Calculations on Fe2Si [P-3m1] with HSE06 hybrid DFT yield a computed E_gap of 0.00 eV.
With r2SCAN meta-GGA, we obtain for Na2FeRuSe6 [R-3] a net spin moment of 0.28 μ_B/atom.
Calculations on UCdO4 [R-3m] (biaxially strained by +4.5% in the (0001) plane) with DFT (PBEsol) yield a hole effective mass mh* harmonically averaged over directions of 1.994 m0, a strain energy of 27.34 meV per atom and a mean in-plane normal stress in the tension-positive convention of 7.122 GPa.
Calculations on stibnite Sb2S3 [Pnma] with PBE0 yield a computed E_gap of 2.58 eV. When Sb2S3 (Pnma) is measured, the band gap is 1.7 eV (orthorhombic, 300 K).
Calculations on Ba2HfSe4 [P2_1/m] with HSE06 hybrid DFT yield a computed E_gap of 3.00 eV.
With rev-vdW-DF2, we obtain for CrGaSe3 [P21/m] (no spin) an energy relative to the FM-initialized state of 420.1 meV per Cr atom.
Calculations on Na2AuCoO4 [Pm] with MS1 yield a computed E_gap of 2.17 eV.
Calculations on CrAg2 [Cmcm] with SevenNet-0 (machine-learned potential) (remark: not the ground state) yield a Voigt–Reuss–Hill shear modulus of 22.42 GPa, a VRH-averaged elastic modulus E of 61.14 GPa, a Poisson's ratio (Hill) of 0.364, a polycrystalline longitudinal sound velocity of 3.514 km/s, a polycrystalline transverse sound velocity of 1.625 km/s and a θD^el of 210.1 K.
With HSE06 hybrid DFT, we obtain for PtIn4 [Im-3m] an atomic volume of 25.2 Å^3/atom.
Calculations on CuAlS2 [R3m] with DFT-LDA yield a formation enthalpy of -0.87 eV per atom.
Calculations on InAlS2 [I4/mcm] with r2SCAN+rVV10 yield a lattice parameter a of 7.841 Å, a c-axis length of 5.812 Å, a ρ_calc of 3.827 g/cm³, an avg. NN distance rNN of 2.416 Å and a shortest In nearest-neighbor distance of 2.906 Å.
Calculations on La3PtPd8 [R-3m] with r2SCAN meta-GGA yield a ρ_calc of 10.54 g/cm³, an avg. NN distance rNN of 2.808 Å, a lattice parameter a of 5.416 Å, a c-axis length of 27.23 Å and a d_avg (La site to first-shell neighbours) of 3.348 Å.
Calculations on C3I3N3 [R-3c] (at 3 GPa) with DFT-LDA yield a computed minimum direct energy gap of 1.752 eV.
With TASK, we obtain for Fe2AlB2 [Cmmm] (+5.4% shear strain between [100] and [001]) a net spin moment of 0.62 μ_B/atom. Experimentally, unstrained Fe2AlB2 (orthorhombic Fe2AlB2 type, Cmmm) has a saturation moment per atom of 0.5 μB (powder, SQUID magnetometry).
Calculations on AuAg2In4 [C2/m] with HSE12s yield a density of states within about 0.2 eV of the Fermi energy of 0.340 states/eV per atom.
With r2SCAN-L, we obtain for Cd3SnTe4 [Pm-3m] a density of states within about 0.2 eV of the Fermi energy of 0.185 states/eV per atom.
Calculations on Mg2SnTe4 [I-42m] with BLYP+D3(BJ) yield a hole effective mass mh* harmonically averaged over directions of 0.645 m0, a Voigt–Reuss–Hill shear modulus of 11.82 GPa, a VRH-averaged elastic modulus E of 31.13 GPa, an elastic stiffness c11 of 35.73 GPa and an elastic stiffness c12 of 18.63 GPa.
With revTPSS, we obtain for LiAlTi2O6 [Pmm2] (remark: doubtful: it includes the strain energy of another functional's geometry) a formation enthalpy of -2.61 eV per atom.
With DFT-LDA, we obtain for HfV2SiC4 [P3m1] a density of states within about 0.2 eV of the Fermi energy of 0.666 states/eV per atom.
Calculations on Rh7Si [Fm-3m] with PET-OMat-S (machine-learned potential) yield a B0 of 244 GPa.
Calculations on ordered MgMo0.75W0.25N2 [Imm2] (biaxially strained by -3% in the (001) plane) with evGW0@r2SCAN yield a computed E_gap of 1.21 eV.
Calculations on V2PdCu [P4/mmm] with PBEsol+DMFT yield a maximum long-time d-shell magnetic moment in the paramagnetic phase of 0.511 μB, a maximum instantaneous local moment of a d shell of 2.025 μB and a ratio of the quasiparticle effective mass to the band mass of 1.453.
Calculations on HfSi6C7 [Imm2] with PET-OMat-S (machine-learned potential) yield a B0 of 192 GPa.
With r2SCAN+D3(BJ), we obtain for C14N2H6SeS [P1] a first-shell Se bond distance (max.) of 1.913 Å.